DFT results

| Compound | Space group | System | Theory | Remark | Result | observed |
|---|---|---|---|---|---|---|
| Ir2RhCo3 | P3m1 | - | SOGGA | - | magnetic moment 0.9 μB per atom | - |
| CaInN | P4/nmm, no. 129 | (100) slab, 10.9 Å thick film | r2SCAN+D3(BJ) | - | density of states within about 0.2 eV of the Fermi level 0.145 states/eV per atom | - |
| GeNb | - | thin (001)-oriented layer, roughly 10 Å in thickness, outermost Nb sites occupied by Mn | MS-PBEl | - | work function 4.2 eV | - |
| CCr2N3Ti2 | R-3m, no. 166 | (11-20) slab, 7.4 Å thick film | GGA-PBEsol | doubtful | magnetic moment 0.0 μB per atom | - |
| CoGeNiZn | F-43m, no. 216 | (110) slab, 8.1 Å thick film | HSE12s | doubtful | work function 4.7 eV | - |
| Ag2S5Sr2Zr | C2/m, no. 12 | neutral Zr on the Sr site (ZrSr), 30-site supercell | HSE | - | theoretical gap between filled and empty levels 0.896 eV | - |
| Li2H4O2BrI | Pmm2 | neutral I-on-Br antisite, 40-atom cell | Hartree-Fock | - | theoretical widest gap near the Fermi level 11.19 eV; theoretical gap between filled and empty levels 11.19 eV | - |
| InSiTe3 | P-31m, no. 162 | substitutional Tl on the Si site (TlSi), Tl doping level: 25% | r2SCAN+D3(BJ) | - | lattice constant a 7.130 Å; lattice constant c 7.267 Å; mean distance from the doped site to its 4 nearest neighbours 2.771 Å; change in volume per atom 2.333 % | - |
| Mg2S4SeZn3 | Imm2, no. 44 | (100) slab, 7.8 Å thick film | HISS | - | theoretical smallest direct gap 3.971 eV | - |
| Nb3Cu | P4/nmm | neutral O interstitial, 32-atom cell, Cu-rich | r2SCAN+rVV10 | - | formation energy -3.3 eV | - |
| GaGeNi2O6 | R3, no. 146 | neutral Ni monovacancy (VNi) (site 1 of 2), 40-site supercell | r²SCAN | - | density of states within about 0.4 eV of the Fermi level 0.153 states/eV per atom; spin polarisation near the Fermi level 99.19 %; net spin moment of the cell 8 μB; largest spin moment on one atom 1.395 μB | - |
| CuPt6Ta | P4/mmm, no. 123 | - | GGA-PBEsol | - | density of states within about 0.4 eV of the Fermi level 0.694 states/eV per atom | - |
| As3La2PPd4 | P-4m2, no. 115 | substitutional Ag on the Pd site (AgPd) (site 1 of 3), 1 in every 16 substituted | r²SCAN | - | substitution energy 0.9 eV | - |
| BaFSbSe2 | P2_1/c, no. 14 | substitutional Rb on the Ba site (RbBa), 1 in every 8 substituted | HSE06+D3(BJ) | - | theoretical widest gap near the Fermi level 1.764 eV; theoretical gap between filled and empty levels 0.000 eV | - |
| Al5GaSb6 | R3, no. 146 | neutral Ga on the Al site (GaAl) (site 2 of 3), 48 atoms per supercell, pure elements as reference | SCAN+rVV10 | doubtful: it includes the strain energy of another functional's geometry | formation energy 0.1 eV | - |
| Mg2N4SiSn | I-42m, no. 121 | - | HSE | - | theoretical widest gap near the Fermi level 2.669 eV; theoretical gap between filled and empty levels 2.669 eV | - |
| Na2Se3Zr | C2/m, no. 12 | substitutional Mg on the Na site (MgNa) (site 1 of 3), 1 in every 12 substituted | GGA-PBEsol | - | substitution energy 0.5 eV | - |
| Cu4HfZn4 | I4/mmm, no. 139 | (100) slab, 16.8 Å thick film | GGA-PBEsol | - | surface energy 1.7 J/m² | - |
| As2GaIn5Sb4 | C2, no. 5 | - | PET-MAD-S 1.6+D3(BJ) (machine-learned potential) | - | shear modulus (Hill average) 23.17 GPa; Young's modulus (Hill average) 60.06 GPa; Poisson's ratio (Hill average) 0.296; Vickers hardness (empirical estimate) 3.499 GPa; longitudinal speed of sound in a polycrystal 3.742 km/s; transverse speed of sound in a polycrystal 2.014 km/s | - |
| Hg2Zn4STe5 | Cm | neutral Zn vacancy (site 4 of 4), 36-atom cell, from the pure elements | r2SCAN+D3(BJ) | doubtful: it includes the strain energy of another functional's geometry | formation energy 2.8 eV | - |
| AgAl3Cu4 | Pmma, no. 51 | neutral B in an interstitial position (B_i), 32-site supercell | r²SCAN | - | density of states within about 0.4 eV of the Fermi level 0.206 states/eV per atom | - |
| Al3Cu2Sc | P6/mmm, no. 191 | - | GGA-PBEsol | - | density of states within about 0.4 eV of the Fermi level 0.308 states/eV per atom; shear modulus (Hill average) 77.65 GPa; Young's modulus (Hill average) 188.5 GPa; elastic constant C11 198.0 GPa; elastic constant C12 50.71 GPa; elastic constant C13 65.24 GPa | - |
| Pd5Pt4Zn | Pmmm, no. 47 | - | HSE | doubtful: it includes the strain energy of another functional's geometry | formation energy -0.2 eV per atom | - |
| Cu4MgTi | P4/mmm, no. 123 | neutral Ti on the Cu site (TiCu) (9-fold site), 24-site supercell | GGA-PBEsol | - | density of states within about 0.4 eV of the Fermi level 0.681 states/eV per atom; spin polarisation near the Fermi level 7.78 %; largest spin moment on one atom 0.651 μB | - |
| gamma-CMo | P-6m2, no. 187 | substitutional N on the C site (NC), 1 in every 18 substituted | PBEsol+DMFT | - | largest lasting moment of a d shell in the paramagnet 0.029 μB; largest instantaneous moment of a d shell 1.708 μB | - |
| tetragonal scheelite BiO4V | - | (101) slab, 4.7 Å thick film | HISS | doubtful: it includes the strain energy of another functional's geometry | surface energy 0.1 J/m² | - |
| AsAu2O8P | C2, no. 5 | - | GGA-PBEsol | - | mean electronic relative permittivity 4.224; long-wavelength refractive index (mean over directions) 2.055 | - |
| Heusler AlCu2Ti | - | - | MACE-MPA-0 (machine-learned potential) | - | volume 14 Å³ per atom | volume 13.66 Å³/atom (diffraction) |
| BaPtSi3 | I4mm, no. 107 | neutral Pt on the Si site (PtSi) (5-fold site), 25-site supercell | HSE | - | density of states within about 0.4 eV of the Fermi level 0.258 states/eV per atom | - |
| Ga2Sc5Sn | Fmmm, no. 69 | - | HSE | - | density of states within about 0.4 eV of the Fermi level 0.618 states/eV per atom | - |
| Ti2C | Fd-3m | Y substituting for Ti, 12.5% Y | r²SCAN | - | lattice constant a 8.827 Å; mean distance from the doped site to its 3 nearest neighbours 2.407 Å; change in volume per atom 7.348 % | - |
| Cd2MgO3 | Cmc2_1, no. 36 | - | HSE | - | theoretical band gap 2.3 eV | - |